First-principles data

crystal & space group & functional & volume [Å³ per atom] & measured \\
\hline
tetragonal PtFe$_{3}$ & I4/mmm & r2SCAN & 13 & PtFe3 (Pm-3m): volume 14.49 Å³/atom (diffraction) \\
tetragonal Pd$_{9}$Fe$_{2}$V & P4/mmm & r2SCAN & 14 & - \\